When monoclinic Ca2Nb2O7 (calcium pyroniobate) [C2/m] is calculated with GGA-PBEsol, the V/N is 15.8 Å3/atom. Experiment gives Ca2Nb2O7 (Pna21) a volume of 12.72 Å³/atom (diffraction).
We ran HSE on tetragonal BaSr3Cl4I4 [I4mm] (remark: doubtful) and found that its hole effective mass m_h* harmonically averaged over directions is 0.631 m_e.
When Hf4C2AsTe [P-6m2] is calculated with HSE, the electronic DOS in a window of about ±0.2 eV centered on the Fermi energy is 0.235 states/eV per atom.
We ran PET-OMat-S (machine-learned potential) on orthorhombic Nb2Mo3Si [Cmmm] and found that its aggregate shear-wave velocity V_S is 2.437 km s⁻¹ and its elastic Debye temperature θ_D is 324.7 K.
We ran HSE on tetragonal EuAgSF [P4/nmm] (remark: doubtful) and found that its computed energy band gap is 1.12 eV.
When tetragonal HfNbAg [P4/nmm] is calculated with MACE-MPA-0 (machine-learned potential), the lowest zone-center optical phonon frequency (negative if imaginary) is 64.47 cm^-1.
When trigonal MgZn2Se3 [P3m1] is calculated with LDA, the C13 is 41.24 GPa, the C33 is 113.4 GPa, the C44 is 18.51 GPa, the Poisson's ratio (Voigt–Reuss–Hill average) is 0.337, the longitudinal acoustic velocity (polycrystalline average) is 4.474 km s⁻¹ and the aggregate shear-wave velocity V_S is 2.219 km s⁻¹.
When orthorhombic Pt2IrGe [Fmmm] is calculated with PET-OMat-S (machine-learned potential), the V/N is 15.3 Å3/atom.